Simulation summary

w-BN in P63mc | r2SCAN | cell volume per atom 5.9 A^3/atom; vs experimental value: BN (F-43m): volume = 5.91 Å³/atom (diffraction)
ordered Ge0.5Si0.5C in R3m, (0001) biaxial strain, ε = +1.6% | GFN1-xTB (tight binding) | cell volume per atom 12.5 A^3/atom
TiTaW2 in P4mm | EAM (force field) | cell volume per atom 16.7 A^3/atom
Nb3MoN4 in P-6m2 | PBEsol | cell volume per atom 10.3 A^3/atom
CdMg2N2 in P-3m1 | PET-OMat-S (machine-learned potential) | cell volume per atom 13.0 A^3/atom
β-Sn in I41/amd | r2SCAN | cell volume per atom 27.5 A^3/atom; vs experimental value: volume = 27.05 Å³/atom (diffraction)
ordered In0.5Al0.5N in P3m1 | revTPSS | cell volume per atom 13.1 A^3/atom
CdO in Fm-3m, at 2 GPa | PBE | cell volume per atom 13.3 A^3/atom; vs experimental value: CdO (Fm-3m) at ambient pressure: volume = 12.95 Å³/atom (diffraction)
LiHF2 in R-3m | r2SCAN+D3(BJ) | cell volume per atom 8.3 A^3/atom
LaBi2O4Cl in P4/mmm | rVV10 | cell volume per atom 18.3 A^3/atom
AlWCN in P3m1 | PBE | cell volume per atom 12.0 A^3/atom
TaVN2 in P-6m2 | PBEsol | cell volume per atom 9.5 A^3/atom
Pd (palladium) | SevenNet-l3i5 (machine-learned potential) | cell volume per atom 15.5 A^3/atom; vs experimental value: volume = 14.75 Å³/atom (diffraction)
AlH3 (alane) in R-3c | PBE | cell volume per atom 8.5 A^3/atom; vs experimental value: AlH3 (Pnnm): volume = 9.52 Å³/atom (293 K, diffraction)
OsO2 (osmium dioxide) in P4_2/mnm, (001) biaxial strain, ε = +1% | PET-OMAD-S (machine-learned potential) | cell volume per atom 10.6 A^3/atom; vs experimental value: unstrained OsO2 (P42/mnm): volume = 10.75 Å³/atom (diffraction)
ordered Mg0.5Hg0.5S in P-4m2, (001) biaxial strain, ε = +2% | PET-OMat-S (machine-learned potential) | cell volume per atom 25.1 A^3/atom
InP3 (indium triphosphide) in R-3m | PBEsol | cell volume per atom 19.6 A^3/atom; vs experimental value: volume = 19.79 Å³/atom (diffraction)
ordered BeSe0.5S0.5 in P-4m2, (3+3) SL | PBEsol | cell volume per atom 15.5 A^3/atom
rhombohedral perovskite potassium niobate, +1% strain applied along the [0001] axis | PBE | cell volume per atom 13.5 A^3/atom; vs experimental value: unstrained KNbO3 (P4mm): volume = 12.98 Å³/atom (diffraction)
IrO2 (iridium oxide) in P4_2/mnm | PBE | cell volume per atom 10.8 A^3/atom; vs experimental value: volume = 10.68 Å³/atom (diffraction)
SiSn in P63mc, +1.5% biaxial strain in the (0001) plane | AM05 | cell volume per atom 27.6 A^3/atom
NaCl-type tin arsenide | PET-OMat-S (machine-learned potential) | cell volume per atom 24.3 A^3/atom
quartz (silica) in P3_121, (0001) biaxial strain, ε = -1.2% | PET-OMAD-S (machine-learned potential) | cell volume per atom 12.6 A^3/atom; vs experimental value: unstrained SiO2 (P3221): volume = 12.54 Å³/atom (diffraction)
B1 titanium carbide | r2SCAN | cell volume per atom 10.1 A^3/atom; vs experimental value: volume = 10.13 Å³/atom (diffraction)
B11 TiCu, under 4.5 GPa pressure | PBEsol | cell volume per atom 13.4 A^3/atom; vs experimental value: TiCu (P4/nmm) at ambient pressure: volume = 14.22 Å³/atom (diffraction)
Ba4SeO3 in Pm-3m | PBE | cell volume per atom 26.4 A^3/atom
Ga2AlN3 in I-4m2, +0.5% biaxial strain in the (001) plane | PET-MAD-S 1.6 (machine-learned potential) | cell volume per atom 11.1 A^3/atom
WTaC2 in Imm2 | PBE | cell volume per atom 11.0 A^3/atom
AlB2-type hafnium diboride, under 5 GPa pressure | PBEsol | cell volume per atom 9.6 A^3/atom; vs experimental value: HfB2 (P6/mmm) at ambient pressure: volume = 9.90 Å³/atom (diffraction)
rock-salt magnesium selenide | MACE-MPA-0 (machine-learned potential) | cell volume per atom 20.8 A^3/atom
Ruddlesden-Popper barium orthostannate in I4/mmm, +0.8% strain applied along the [001] axis | PET-OMat-S (machine-learned potential) | cell volume per atom 17.2 A^3/atom; vs experimental value: unstrained Ba2SnO4 (I4/mmm): volume = 16.17 Å³/atom (diffraction)
3R-CaSi2 in R-3m | PBEsol | cell volume per atom 21.9 A^3/atom; vs experimental value: CaSi2 (P-3m1): volume = 22.25 Å³/atom (diffraction)